DFT results

Experimentally, ThSb (Fm-3m) has a volume of 31.52 Å³/atom (diffraction). Within PBE, thorium monoantimonide (space group Pm3̄m, no. 221) is found to have a mean atomic volume of 29 Å³/atom.
Experiment gives SrB2O4 (Pbcn) a volume of 12.26 Å³/atom (293 K, diffraction). strontium metaborate (space group I4̄, no. 82) was studied in r²SCAN, where its mean atomic volume equals 10 Å³/atom.
Within r2SCAN+U, chromium tungsten oxide (CrW₂O₆) (space group Cm, no. 8) is found to have a mean atomic volume of 11 Å³/atom.
CsK₂Na₂Lu₅O₁₀ (space group R3̄m, no. 166) was studied in r2SCANh, where its mean atomic volume equals 15 Å³/atom.
Within HSE06, zinc fluorogermanate (space group Fdd2, no. 43) is found to have a mean atomic volume of 15 Å³/atom.
Within r²SCAN, sodium titanium bismuth oxide (Na₂Ti₂Bi₂O) (space group I4/mmm, no. 139) is found to have a mean atomic volume of 21 Å³/atom.
thallium copper hafnium telluride (Tl₂Cu₂HfTe₄) (space group P4₂/mcm, no. 132) was studied in r2SCAN+rVV10, where its mean atomic volume equals 29 Å³/atom.
Li3Cu8Se8 (space group P4/mmm) was studied in r2SCAN+rVV10, where its mean atomic volume equals 19 Å³/atom.
Within PBEsol, chromium iron germanide (Cr₄Fe₅Ge₂) (space group R3̄m, no. 166) is found to have a mean atomic volume of 11 Å³/atom.
sodium gallium titanium oxide (Na₃GaTiO₅) (space group Pna2₁, no. 33) was studied in r2SCANh, where its mean atomic volume equals 14 Å³/atom.
Within r²SCAN, europium ytterbium arsenide (EuYbAs) (space group I4/mmm, no. 139) is found to have a mean atomic volume of 27 Å³/atom.
Within r²SCAN, thallium zinc chloride (TlZnCl₄) (space group P3̄, no. 147) is found to have a mean atomic volume of 26 Å³/atom.
Within r2SCAN+rVV10, HoSBr (space group Pmmn, no. 59) is found to have a mean atomic volume of 29 Å³/atom.
Within PBE, U₂Co₃Al intermetallic (space group P6₃/mmc, no. 194) is found to have a mean atomic volume of 15 Å³/atom.
Within HSE06, lutetium zinc zirconium oxide (Lu₂ZnZrO₆) (space group P4̄m2, no. 115) is found to have a mean atomic volume of 13 Å³/atom.
Within r2SCAN+U, NiCo(TeO₃)₂ (space group P3, no. 143) is found to have a mean atomic volume of 14 Å³/atom.
hafnium iron silicide (Hf₂Fe₃Si) (space group P6₃/mmc, no. 194) was studied in r²SCAN, where its mean atomic volume equals 14 Å³/atom.
When CoV2O6 (C2) is measured, the volume is 11.12 Å³/atom (diffraction). Within r²SCAN, alpha-cobalt(II) metavanadate is found to have a mean atomic volume of 11 Å³/atom.
Within rev-vdW-DF2, K₂GeBr₆ (space group Fm3̄m, no. 225) is found to have a mean atomic volume of 30 Å³/atom.
VCuZn₂Ga₂ intermetallic (space group P4/nmm, no. 129) was studied in r²SCAN, where its mean atomic volume equals 14 Å³/atom.
Within HSE06, LuOF (space group P4/nmm) is found to have a mean atomic volume of 13 Å³/atom.
Measurements on Li2MnO2 (P-3m1) find a volume of 9.38 Å³/atom (diffraction). Within r2SCAN+rVV10, lithium manganese oxide (Li₂MnO₂) (space group P1, no. 1) is found to have a mean atomic volume of 10 Å³/atom.
Within r²SCAN, Fe₄Co₄Rh intermetallic (space group P4/mbm, no. 127) is found to have a mean atomic volume of 12 Å³/atom.
lanthanum yttrium germanide (LaYGe₃) (space group C222₁, no. 20) was studied in r²SCAN, where its mean atomic volume equals 24 Å³/atom.
Within r2SCAN+U, NiCr₂SiO₆ (space group P1̄, no. 2) is found to have a mean atomic volume of 10 Å³/atom.
Within PBE, LiCuMn3O12 (space group P1) is found to have a mean atomic volume of 18 Å³/atom.
gadolinium scandium fluoride (GdScF₆) (space group R3̄, no. 148) was studied in r2SCAN+rVV10, where its mean atomic volume equals 16 Å³/atom.
In experiments on BaMnO3 (P63/mmc), the volume is 13.54 Å³/atom (diffraction). 2H-BaMnO3 (space group P63/mmc) was studied in r²SCAN, where its mean atomic volume equals 14 Å³/atom.
Within r²SCAN, cesium zinc hydride (CsZnH₃) (space group P6₃/mmc, no. 194) is found to have a mean atomic volume of 19 Å³/atom.
Within r²SCAN, EuB2O3F2 (space group Pnc2) is found to have a mean atomic volume of 10 Å³/atom.
LiCaZnO₂F (space group P3m1, no. 156) was studied in HSE06, where its mean atomic volume equals 13 Å³/atom.
As measured, FeTa2O6 (P42/mnm) has a volume of 11.58 Å³/atom (diffraction). ferrous tantalate (space group Immm, no. 71) was studied in PBE, where its mean atomic volume equals 12 Å³/atom.